* HfTcB2 in Pnma, no. 62: r2SCAN meta-GGA density 10.85 g/cm³, energy above competing phases 62 meV/atom, cohesive energy 7.02 eV/atom, states at Fermi level 0.36 per eV per atom
* Mn2TiO4 in P4322: Meep, on r2SCAN with the gap of HSE06 wire-grid extinction ratio at 248 nm 14.4 dB, wire-grid transmittance at 248 nm 59 %
* MgMnO4 in Cmcm, no. 63: r2SCAN meta-GGA density 3.33 g/cm³, energy above competing phases 152 meV/atom, cohesive energy 4.62 eV/atom, states at Fermi level 0.50 per eV per atom
* gamma-Cu3SbS3: r2SCAN+rVV10 bulk modulus 49 GPa
* TiSiO4 in I4_1/amd, no. 141: r2SCAN meta-GGA volume 9.7 Å³ per atom
* Zr5ZnSn3 in P6_3/mcm, no. 193, (11-22)-oriented surface: r2SCAN meta-GGA work function 3.92 eV
* Ag2MgSiS4 in Pc, no. 7: r2SCANh electronic permittivity 4.92, lowest optical vibration at Γ 34 cm⁻¹, highest vibration at Γ, with the longitudinal shift 550 cm⁻¹
* Sc4Mg3Cu in P4/mmm, no. 123: vdW-DF-cx density 3.06 g/cm³, energy above competing phases 21 meV/atom, states at Fermi level 1.04 per eV per atom
* AgCrSe2 in R3m: HSE06 hybrid DFT theoretical least direct gap 1.93 eV, theoretical band gap with spin-orbit coupling 1.10 eV; vs measured: band gap = 0.5 eV (ordered layered phase, single crystal, optical conductivity from reflectivity); AgCrSe2 (R3m): smallest direct gap = 0.84 eV (film, 100 nm, optical absorption edge)
* SbO2F in Cc, no. 9, temperature: 300: HSE06 hybrid DFT lattice thermal conductivity along c at 300 K by the Boltzmann equation in HSE06 9.05 W/(m K)
* InSbTe3 in R3m: G0W0 with spin-orbit coupling theoretical band gap 0.60 eV
* Nowotny–Juza LiMgAs: r2SCAN+rVV10 lattice thermal conductivity along a at 300 K by the Boltzmann equation in r2SCAN 11.13 W/(m K), lattice thermal conductivity along b at 300 K by the Boltzmann equation in r2SCAN 11.13 W/(m K), lattice thermal conductivity along c at 300 K by the Boltzmann equation in r2SCAN 11.13 W/(m K), free path beyond which half of the heat is carried at 300 K by the Boltzmann equation in r2SCAN 60.8 nm, mean lattice thermal conductivity with one isotope of each element at 300 K by the Boltzmann equation in r2SCAN 11.33 W/(m K), share of the heat-carrying phonons' scattering that is by four-phonon collisions at 300 K by the Boltzmann equation in r2SCAN 5.1 %
* LiPt7 in Fm-3m, no. 225: the Boltzmann equation for a metal (on r2SCAN's electron-phonon coupling, with PBEsol's spin-orbit correction) mean free path of electrons at 300 K in r2SCAN, with any correction for spin-orbit coupling 5.0 nm, phonon-limited resistivity at 300 K 15.67 μΩ cm, resistivity at 300 K of a square wire 8 nm wide in r2SCAN, with any correction for spin-orbit coupling 24.4 μΩ cm, Drude lifetime of the electrons at 300 K in r2SCAN, with any correction for spin-orbit coupling 9.2 fs, ratio of the highest to the lowest resistivity by direction in r2SCAN, with any correction for spin-orbit coupling 1.00, phonon-limited resistivity at 300 K along the best direction in r2SCAN, with any correction for spin-orbit coupling 15.67 μΩ cm
* MgSeO3 in Pnma, no. 62: HSE06 hybrid DFT theoretical least direct gap 5.92 eV
* D019 Mn3Ga in P6_3/mmc, no. 194, j: 0.55, double counting: fixed, bands: r2scan, kelvin: 600: r2SCAN+DMFT at 600 K with J = 0.55 eV and a fixed double counting, paramagnetic, with an assumed rate for phonons paramagnet's resistivity at 600 K by DMFT 117 μΩ cm, paramagnet's Seebeck coefficient at 600 K by DMFT -0.1 μV/K
* ZrAuIn in P-62m, no. 189: r2SCAN meta-GGA formation energy -0.50 eV per atom
* Nb4ZnSi in P4/mcc, no. 124, (101)-oriented surface: r2SCAN meta-GGA surface energy 2.43 J/m²
* Ca2In2O5 in Pnma: r2SCAN meta-GGA shear modulus 46 GPa, Young's modulus 122 GPa
* GdTaB4 in Pbam, no. 55: Meep, on r2SCAN wire-grid extinction ratio at 365 nm 29.2 dB, wire-grid transmittance at 365 nm 65 %
* NbFeGe in P-62m, no. 189: r2SCAN+rVV10 volume 14.5 Å³ per atom
* Ca2GaGeN in P2_1/m, no. 11, (012)-oriented surface: r2SCAN meta-GGA surface energy 0.82 J/m²
* Ruddlesden–Popper Na2Gd2Ti3O10: r2SCAN+U largest atomic moment 6.91 μB, magnetisation 0.00 T, lead of parallel spins over the best other order -1 meV per magnetic atom
* BaSb2O6 in P-31m, no. 162, temperature: 300: HSE06 hybrid DFT lattice thermal conductivity along c at 300 K by the Boltzmann equation in HSE06 3.85 W/(m K)
* Sn2Si2O7 in P-1, no. 2: r2SCAN+rVV10 shear modulus 54 GPa, Young's modulus 138 GPa
* ZrPd2 in Immm, no. 71: r2SCAN+rVV10, for the best-conducting or the mean polarisation (remark: above a zero of ε1 at 1.71 eV that is too damped to count) energy of the lowest plasmon for the best-conducting or the mean polarisation 10.85 eV
* Pd4SnSb3 in Imm2, no. 44: r2SCAN meta-GGA magnetic moment 0.00 μB per atom
* Fe7Ni in Im-3m, no. 229: r2SCAN meta-GGA volume 11.6 Å³ per atom
* Sc2TeO6 in P321, no. 150: HSE06 hybrid DFT theoretical band gap 5.05 eV
* CsCl-type LiHg: the Boltzmann equation for a metal (on r2SCAN's electron-phonon coupling, with PBEsol's spin-orbit correction) mean free path of electrons at 300 K in r2SCAN, with any correction for spin-orbit coupling 7.7 nm, phonon-limited resistivity at 300 K 12.55 μΩ cm, resistivity at 300 K of a square wire 8 nm wide in r2SCAN, with any correction for spin-orbit coupling 19.8 μΩ cm, Drude lifetime of the electrons at 300 K in r2SCAN, with any correction for spin-orbit coupling 5.9 fs, ratio of the highest to the lowest resistivity by direction in r2SCAN, with any correction for spin-orbit coupling 1.00, phonon-limited resistivity at 300 K along the best direction in r2SCAN, with any correction for spin-orbit coupling 12.55 μΩ cm
* zinc blende ZnS: HSE06 hybrid DFT lattice thermal conductivity in its best direction at 300 K by the Boltzmann equation in HSE06 35.47 W/(m K), rise in the lattice thermal conductivity in HSE06 at 300 K with one isotope of each element 11.4 %
* In2SnO5 in Cmcm, no. 63: r2SCANh formation energy -1.80 eV per atom
* TaV3O6 in R3, no. 146: r2SCAN+U formation energy -2.65 eV per atom